DFT results

HSE06 predicts that TiMoNbO6 (P-31c) (remark: not the ground state) has a magnetic moment of 0.33 μB per atom.
HSE06 predicts that MgCd2HgSe4 (P3m1) has a lattice constant a of 4.326 Å, a lattice constant c of 14.06 Å, a density of 5.580 g/cm³ and a mean distance to the nearest neighbour of 2.632 Å.
PBEsol predicts that ordered Mg0.25Hg0.75S (R3m) (+1.5% biaxial strain in the (11-20) plane) has a volume of 25.1 Å³ per atom.
vdW-DF-cx predicts that MgLu2SiSe6 (R-3) has an electron effective mass of 0.18 electron masses.
v2-sregTM predicts that LaIrAs (I41md) (-4.5% uniaxial strain along [100], other dimensions held) (remark: doubtful: the average over energy may be far from the value at the Fermi level itself, and can even change the other way) has a density of states within about 0.2 eV of the Fermi level of 0.543 states/eV per atom.
mBEEF predicts that ScAg2Zn (Fm-3m) has a density of states within about 0.2 eV of the Fermi level of 0.568 states/eV per atom and a mean Fermi velocity of 5.758 10⁵ m/s.
Experiment gives AgAlS2 (I-42d) a band gap of 3.13 eV (single crystal, room-temperature gap). DD-r²SCANH+SOC predicts that silver aluminum sulfide (R-3m) has a calculated band gap of 3.06 eV.
r2SCAN predicts that Ca2Ir4InGe3 (P-4m2) (-1.2% uniaxial strain along [001]) has a density of states within about 0.2 eV of the Fermi level of 0.411 states/eV per atom, an energy relative to the unstrained cell of 0.607 meV/atom and a uniaxial stress, positive in tension of -1.252 GPa.
PBEsol predicts that In2AlPAs2 (Imm2) has an electron effective mass of 0.05 electron masses.
PBEsol gives Ba2PbZr3O9 (C2) a volume of 14.6 Å³ per atom.
r²SCAN+D3(BJ) gives TiZrPtS6 (P3m1) a volume of 20.2 Å³ per atom.
In experiments on Fe3Ge (P63/mmc), the volume is 12.21 Å³/atom (diffraction). MACE-MPA-0 (machine-learned potential) predicts that Fe3Ge (Pm-3m) has a volume of 12.2 Å³ per atom.
PBEsol+DMFT predicts that TiCoCuAl (F-43m) has a largest lasting moment of a d shell in the paramagnet of 0.342 μB, a largest instantaneous moment of a d shell of 1.616 μB and a mass enhancement of the quasiparticles of 1.345.
SevenNet-0 (machine-learned potential) predicts that Ta4IrCu3 (Pmmm) (+2.25% uniaxial strain along [010]) has an energy relative to the unstrained cell of 1.435 meV/atom and a uniaxial stress, positive in tension of 1.401 GPa.
HSE06+D3(BJ) gives NbMoSe4 (Pm) a calculated band gap of 0.00 eV.
HSE06 gives Ba2SH2 (I4/mmm) (on the lattice of Ra2SH2) a calculated band gap of 3.20 eV.
HSE06 gives WNi4Al3 (I4/mmm) (-2% uniaxial strain along [001]) a calculated band gap of 0.00 eV.
WC predicts that Co2Ag3Al2 (C2/m) (-2.4% biaxial strain in the (001) plane, other dimensions held) has a density of states within about 0.2 eV of the Fermi level of 0.643 states/eV per atom.
PET-OMat-S (machine-learned potential) gives BaCaRh4In2 (P2/m) (remark: without LO-TO splitting) a highest zone-center phonon of 228 cm⁻¹.
MS-B86bl gives C2H4Sb4 (Cc) (remark: doubtful) a hole mass (harmonic mean over directions) of 0.734 m_e.
Experimentally, Sb4Te3 (R-3m) has a = 4.26, c = 41.55 Å (laitakarite type). r2SCAN gives Sb4Te3 (R-3m) a lattice constant a of 4.316 Å, a lattice constant c of 43.40 Å, a density of 6.190 g/cm³, a mean distance to the nearest neighbour of 3.009 Å, a shortest distance from Sb to its first shell of neighbours of 2.922 Å and a longest distance from Sb to its first shell of neighbours of 3.182 Å.
rVV10 predicts that CaH2S2 (P-3m1) (on the lattice of SrH2S2) has a bulk modulus of 10 GPa.
GAM gives TiSi3NbC5 (P3m1) (+1% uniaxial strain along [0001]) a density of states within about 0.2 eV of the Fermi level of 0.297 states/eV per atom, an energy relative to the unstrained cell of 1.048 meV/atom and a uniaxial stress, positive in tension of 3.376 GPa.
r2SCAN gives ScZr3Cu4 (I4/mmm) (I4/mmm order with 42% unlike pairs) a density of states within about 0.4 eV of the Fermi level of 1.073 states/eV per atom and an energy relative to the P4/mmm order of 5.909 meV/atom.